First-principles data

Crystal, Symmetry, Case, Functional, Result, measured
CO₂ (0001), No. 152, 4.6 Å thin film, DFT (PBEsol), surface energy -0.80 J/m2, -
MgAs₂O₆ (100), No. 136, 6.7 Å thin film, DFT (PBEsol), calculated energy band gap 2.14 eV, -
Mg₇ZnS₆SeTe, No. 8, -, DFT (PBEsol), E_f -1.21 eV per atom, -
Bi₂Sb₂SeTe₂S₃, -, "Si_Sb defect (3-fold site) in a sheet, doped with 25% silicon", PBEsol+D3, ionization potential (IP) 4.90 eV, -
NaLi₂F₃, No. 11, "Sr_Na defect, 1/4 substitution", DFT (PBEsol), average distance from the dopant site to its 6 nearest neighbors 2.390 Å; lattice volume change on a per-atom basis 20.05 %, -
HfZr (112̄0), No. 187, 8.0 Å thin film, DFT (PBE), work function φ 3.15 eV, -
MoAs₂, No. 12, -, DFT (PBEsol), volume per atom 16.6 Å³/atom, MoAs2 (C2): volume = 16.77 Å³/atom (diffraction)
VWMo₂Si₈, No. 119, "neutral Vac_Si defect (next to 2 Mo, 5 Si, 2 V and 1 W), supercell size: 24 atoms, reference: pure elements", PET-OMat-S (machine-learned potential), E_f 2.71 eV, -